{"compound": "RbCuTeS3", "space_group": "P213", "method": "r2SCAN+rVV10", "dn_avg/dP [10⁻³ per GPa]": 114.37, "maximum stress-optic constant C [per TPa]": 106.8, "largest longitudinal-mode acousto-optic figure of merit [10⁻¹⁵ s³/kg]": 359.59, "maximum n⁷p²/(ρv) for Brillouin scattering [10⁻⁹ m² s/kg]": 4260.9}
{"compound": "CaCoO3", "space_group": "#62", "method": "DFT (r2SCAN)", "ΔE_f [eV per atom]": -1.96}
{"compound": "Gd2YH3O3", "space_group": "#44", "method": "DFT (r2SCAN)", "average volume per atom [Å³ per atom]": 12.7}
{"compound": "Cs5SnP3", "space_group": "#14", "method": "DFT (r2SCAN)", "ΔE_f [eV per atom]": -0.47}
{"compound": "AlAs7", "space_group": "P213", "method": "hybrid DFT (HSE06)", "calculated direct gap E_g^dir [eV]": 1.08}
{"compound": "Cu5Te4", "space_group": "#25", "method": "DFT (r2SCAN)", "B_0 [GPa]": 42}
{"compound": "CaZn2Si4As6", "space_group": "P312", "method": "DFT-PBEsol", "ΔE_f [eV per atom]": -0.10}
{"compound": "Tl4MgNb2O8", "space_group": "C2/m", "method": "hybrid DFT (HSE06)", "ΔE_f [eV per atom]": -1.92}
{"compound": "Li3SnGe2(110) surface", "space_group": "#88", "method": "r2SCAN+rVV10", "E_vac − E_F [eV]": 3.82}
{"compound": "LiMg6Ga2AlTe9", "space_group": "#8", "method": "r2SCAN+rVV10", "B_0 [GPa]": 36}
{"compound": "Pb3W2O9", "space_group": "#166", "method": "DD-r2SCANH with spin-orbit coupling", "excess of the smallest direct bandgap over the fundamental bandgap at the DD-r2SCANH level [eV]": 0.10}
{"compound": "LiPN2", "space_group": "I-42d", "system": "temperature: 300, grain: 20", "method": "DFT (r2SCAN)", "lattice contribution to the thermal conductivity at 300 K, maximized over direction (Boltzmann equation, r2SCAN functional) [W/(m·K)]": 50.75, "direction-averaged phonon thermal conductivity of the isotopically pure crystal at 300 K from the Boltzmann transport equation with r2SCAN [W/(m·K)]": 47.73, "relative weight of four-phonon processes in the scattering of heat-conducting phonons at 300 K (r2SCAN Boltzmann transport) [%]": 4.2, "mean free path above which phonons carry half of the heat at 300 K (Boltzmann transport, r²SCAN) [nm]": 72.3, "phononic thermal conductivity κ_ph parallel to the crystallographic a axis at 300 K from the BTE at the r2SCAN level [W/(m·K)]": 43.15, "lattice thermal conductivity along the b axis at 300 K (BTE, r2SCAN) [W/(m·K)]": 43.15}
{"compound": "Mg2AlAsN4", "space_group": "#82", "method": "hybrid DFT (HSE06)", "calculated direct gap E_g^dir [eV]": 4.62, "calculated fundamental gap including spin–orbit effects [eV]": 4.62}
{"compound": "BiInGe2Te6", "space_group": "R3", "method": "r2SCAN+rVV10", "calculated energy band gap [eV]": 1.01}
{"compound": "SnMo5O8", "space_group": "#14", "method": "DFT (r2SCAN)", "average volume per atom [Å³ per atom]": 11.7}
{"compound": "calcium sulfate", "space_group": "#14", "method": "a learned potential, harmonic, on a structure that the potential relaxed and DFT didn't", "wavenumber of the lowest-lying q = 0 optical phonon computed with an ML potential (negative for an unstable mode) [cm-1]": 56, "highest Γ-point phonon frequency without LO-TO splitting (machine-learning potential) [cm-1]": 1279, "lowest phonon frequency at cell-doubling wavevectors from a machine-learning potential (negative if imaginary) [cm-1]": 40, "phonon ω_max (MLIP) [cm-1]": 1294, "first moment of the normalised phonon DOS from a machine-learned potential [cm-1]": 500, "upper-to-lower edge frequency ratio of the lowest phonon band gap (machine-learning potential, 1 if no gap)": 1.28, "experiment": "CaSO4 (Cmcm): highest zone-centre phonon = 1160 cm⁻¹ (Raman)"}
{"compound": "ordered RuGe0.4375Si0.5625", "space_group": "#146", "method": "hybrid DFT (HSE06)", "calculated energy band gap [eV]": 0.62}
{"compound": "HgInSbTe", "space_group": "I212121", "method": "DFT (r2SCAN)", "volumetric mass density [g cm⁻³]": 6.56, "formation energy with respect to competing phases [meV atom⁻¹]": 11, "energy of cohesion [eV per atom]": 2.15}
{"compound": "YMg2", "space_group": "#139", "method": "DFT (r2SCAN)", "average volume per atom [Å³ per atom]": 26.0, "experiment": "YMg2 (P63/mmc): volume = 25.47 Å³/atom (diffraction)"}
{"compound": "Co5CdIn10(110) surface", "space_group": "#6", "method": "DFT (r2SCAN)", "E_surf [J m⁻²]": 0.81}
{"compound": "SiSF8", "space_group": "#146", "method": "the Bethe-Salpeter equation for an X-ray absorption spectrum (on r2SCAN's bands)", "X-ray absorption cross section at the first maximum of the sulfur K edge from the Bethe–Salpeter equation [Mb]": 1.47}
{"compound": "Co3NiSi8", "space_group": "#221", "method": "Meep, on r2SCAN", "contrast for dense lines and spaces on the mask [%]": 94.2, "mask ΔBF between two pitches [nm]": 5.2}
{"compound": "Te2Se", "space_group": "C2", "method": "r2SCAN+rVV10", "average volume per atom [Å³ per atom]": 31.4}
{"compound": "Pb8Bi", "space_group": "I4/mmm", "method": "DFT (r2SCAN)", "ΔE_f [eV per atom]": 0.01}
{"compound": "CrTiNbO6", "space_group": "#143", "method": "DFT (r2SCAN)", "ΔE_f [eV per atom]": -2.88}
{"compound": "(HXe)(CN)", "space_group": "#160", "method": "r2SCAN+rVV10", "ΔE_f [eV per atom]": 1.15}
{"compound": "Ti3VSi4", "space_group": "#6", "method": "linear response in r2SCAN", "λ": 0.33}
{"compound": "Na4AgAu(100) surface", "space_group": "#97", "method": "DFT (r2SCAN)", "E_surf [J m⁻²]": 0.40}
{"compound": "Y2SeS2", "space_group": "#164", "method": "hybrid DFT (HSE06)", "calculated energy band gap [eV]": 2.66}
{"compound": "TiGe7O16", "space_group": "#65", "system": "temperature: 300", "method": "hybrid DFT (HSE06)", "κ_L along c at 300 K (HSE06, phonon BTE) [W/(m·K)]": 43.75}
{"compound": "Ti3O4", "space_group": "#36", "method": "r2SCAN+U", "net spin moment [Bohr magnetons per atom]": 0.00}
{"compound": "Li9Al10O19", "space_group": "#146", "method": "DFT (r2SCAN)", "calculated energy band gap [eV]": 2.53}